First-principles data

When tetragonal V2Ni2Au (P4/mbm) is calculated with SevenNet-l3i5 (machine-learned potential), the elastic stiffness coefficient c44 is 32.19 GPa, the Poisson's ratio from the Hill-averaged bulk and shear moduli is 0.418, the speed of sound (longitudinal, polycrystalline) is 4.575 km s⁻¹, the v_t (polycrystal) is 1.718 km s⁻¹ and the θ_D from elastic constants is 244.1 K.

When trigonal ordered CdSe0.25Te0.75 (P3m1) is calculated with SevenNet-0 (machine-learned potential), the elastic stiffness coefficient c44 is 8.89 GPa, the Poisson's ratio from the Hill-averaged bulk and shear moduli is 0.375, the speed of sound (longitudinal, polycrystalline) is 2.995 km s⁻¹, the v_t (polycrystal) is 1.340 km s⁻¹ and the θ_D from elastic constants is 137.9 K.

When tetragonal Ba2Ag3Se2S2 (I4/mmm) is calculated with PET-MAD-S 1.6 (machine-learned potential), the elastic stiffness coefficient c44 is 16.48 GPa, the Poisson's ratio from the Hill-averaged bulk and shear moduli is 0.305, the speed of sound (longitudinal, polycrystalline) is 3.442 km s⁻¹, the v_t (polycrystal) is 1.822 km s⁻¹ and the θ_D from elastic constants is 206.4 K.

When trigonal ScTa6Nb2 (P-3m1) is calculated with PET-OMat-S (machine-learned potential), the elastic stiffness coefficient c44 is 42.39 GPa, the Poisson's ratio from the Hill-averaged bulk and shear moduli is 0.382, the speed of sound (longitudinal, polycrystalline) is 3.999 km s⁻¹, the v_t (polycrystal) is 1.746 km s⁻¹ and the θ_D from elastic constants is 221.0 K.

We ran rVV10 on rhombohedral ordered ReS0.5Se0.5Te (R3m) and found that its elastic stiffness coefficient c44 is 15.87 GPa and its max. atomic spin moment m_s is 0.601 μ_B.

When rhombohedral AlB4NP4 (R3m) is calculated with MACE-MPA-0 (machine-learned potential), the elastic stiffness coefficient c44 is 41.02 GPa, the Poisson's ratio from the Hill-averaged bulk and shear moduli is 0.361, the Vickers hardness (empirical model) is 6.881 GPa, the speed of sound (longitudinal, polycrystalline) is 8.394 km s⁻¹, the v_t (polycrystal) is 3.914 km s⁻¹ and the θ_D from elastic constants is 579.3 K.

When tetragonal ordered Mg0.25Hg0.5Zn0.25Te (P-4m2) (in the unit cell of CdHg2ZnTe4) is calculated with PET-MAD-S 1.6+D3(BJ) (machine-learned potential), the elastic stiffness coefficient c44 is 21.89 GPa, the Poisson's ratio from the Hill-averaged bulk and shear moduli is 0.334, the speed of sound (longitudinal, polycrystalline) is 3.106 km s⁻¹, the v_t (polycrystal) is 1.550 km s⁻¹ and the θ_D from elastic constants is 161.6 K.

We ran DFT (LDA) on SnTiF6 (Fm-3m) and found that its elastic stiffness coefficient c44 is 1.33 GPa and its Poisson's ratio from the Hill-averaged bulk and shear moduli is 0.392.

When hexagonal Ir9Pt (P-6m2) is calculated with MACE-MPA-0 (machine-learned potential), the elastic stiffness coefficient c44 is 90.55 GPa, the Poisson's ratio from the Hill-averaged bulk and shear moduli is 0.335, the speed of sound (longitudinal, polycrystalline) is 4.986 km s⁻¹, the v_t (polycrystal) is 2.483 km s⁻¹ and the θ_D from elastic constants is 339.7 K.

When Ga2TeSe (P63mc) is calculated with PET-OMat-S+D3(BJ) (machine-learned potential), the elastic stiffness coefficient c44 is 8.18 GPa and the Poisson's ratio from the Hill-averaged bulk and shear moduli is 0.255.

We ran MACE-MPA-0 (machine-learned potential) on tetragonal NbCrPt6 (P4/mmm) and found that its elastic stiffness coefficient c44 is 112.1 GPa, its Poisson's ratio from the Hill-averaged bulk and shear moduli is 0.321, its speed of sound (longitudinal, polycrystalline) is 4.618 km s⁻¹, its v_t (polycrystal) is 2.372 km s⁻¹ and its θ_D from elastic constants is 316.3 K.

When bcc Li is calculated with DFT (LDA), the elastic stiffness coefficient c44 is 14.16 GPa and the Poisson's ratio from the Hill-averaged bulk and shear moduli is 0.356. Experimentally, Li (Im-3m) has a C44 of 8.82 GPa (single crystal, 300 K) and a Poisson's ratio of 0.362 (bcc, 298 K, annealed).

When trigonal Mg3Cu2Zn2P4 (P-3m1) is calculated with PET-MAD-S 1.6 (machine-learned potential), the elastic stiffness coefficient c44 is 13.59 GPa, the Poisson's ratio from the Hill-averaged bulk and shear moduli is 0.346, the speed of sound (longitudinal, polycrystalline) is 5.422 km s⁻¹, the v_t (polycrystal) is 2.629 km s⁻¹ and the θ_D from elastic constants is 347.4 K.

When tetragonal Nb2CoZn (P4/mmm) is calculated with PET-OMat-S (machine-learned potential), the elastic stiffness coefficient c44 is 92.38 GPa, the Poisson's ratio from the Hill-averaged bulk and shear moduli is 0.369, the speed of sound (longitudinal, polycrystalline) is 4.841 km s⁻¹, the v_t (polycrystal) is 2.202 km s⁻¹ and the θ_D from elastic constants is 297.9 K.

We ran PET-OMat-S (machine-learned potential) on hexagonal Pt7Pd2 (P-62m) and found that its elastic stiffness coefficient c44 is 6.84 GPa, its Poisson's ratio from the Hill-averaged bulk and shear moduli is 0.449, its speed of sound (longitudinal, polycrystalline) is 3.661 km s⁻¹, its v_t (polycrystal) is 1.111 km s⁻¹ and its θ_D from elastic constants is 150.6 K.

When FePt7Si2 (I4/mmm) is calculated with MACE-MPA-0 (machine-learned potential), the elastic stiffness coefficient c44 is 72.67 GPa, the Poisson's ratio from the Hill-averaged bulk and shear moduli is 0.351, the speed of sound (longitudinal, polycrystalline) is 4.412 km s⁻¹, the v_t (polycrystal) is 2.115 km s⁻¹ and the θ_D from elastic constants is 284.6 K.